Computed values

PdZn3N [Pm-3m, No. 221]
functional: HSE
theoretical VBM–CBM gap: 0.00 eV

cubic lanthanum dihydride, +1% (110) biaxial strain
functional: HISS
theoretical VBM–CBM gap: 0.00 eV
experiment: unstrained LaH2 (Fm-3m): band gap = 0 eV (metallic, no gap)

Cs3SO4H [P-43m]
functional: HSE
theoretical VBM–CBM gap: 3.85 eV

K2CaCdBiSb [I212121, No. 24]
functional: HISS
theoretical VBM–CBM gap: 1.14 eV

anatase titanium(IV) oxide [I41/amd, No. 141]
functional: HSE
theoretical VBM–CBM gap: 3.62 eV
experiment: band gap = 3.23 eV (anatase)

ordered Sc0.6In0.4N [Immm, No. 71]
functional: HSEsol
theoretical VBM–CBM gap: 2.21 eV

SrZn2As2 [P-3m1]
functional: HSE06@PBE
theoretical VBM–CBM gap: 1.09 eV

NbCu2Pt [P4/mmm, No. 123], in the unit cell of NbRu2Pt
functional: HSE
theoretical VBM–CBM gap: 0.00 eV

SnSi7 [P-4m2], +1% biaxial strain in the (001) plane
functional: HSE12s
theoretical VBM–CBM gap: 0.75 eV

chalcopyrite magnesium silicon diphosphide [I-42d, No. 122], in the unit cell of CdSiP2
functional: HSE
theoretical VBM–CBM gap: 2.21 eV
experiment: unstrained MgSiP2 (chalcopyrite, I-42d): band gap = 2.03 eV

PbSn2HgTe4 [P2/m, No. 10]
functional: HSE
theoretical VBM–CBM gap: 0.00 eV

TaCu2 [I4/mmm, No. 139]
functional: optPBE-vdW
theoretical VBM–CBM gap: 0.00 eV

V7Cr [I4/mmm]
functional: HSE
theoretical VBM–CBM gap: 0.00 eV

GaAlNP [Pmc21, No. 26], under 3 GPa pressure
functional: HSEsol
theoretical VBM–CBM gap: 1.05 eV

In4BiN3 [P-43m, No. 215]
functional: GGA-PBEsol
theoretical VBM–CBM gap: 0.00 eV

Hf4PdAg [Cmmm, No. 65]
functional: HSE
theoretical VBM–CBM gap: 0.00 eV